Computed values

Crystal & Space group & Method & Bandgap pressure coefficient α_P [meV/GPa] & Computed volume deformation potential of the band gap a_V [eV] & Computed V(∂E_g^dir/∂V) [eV] & Inverse volume compressibility [GPa] & expt. \\
\hline
Ga2S3 & Imm2, No. 44 & DFT-r2SCAN & 59.6 & -2.11 & -2.00 & 35.4 & Ga2S3 (Cc): bulk modulus 47 GPa (powder, high-pressure X-ray diffraction) \\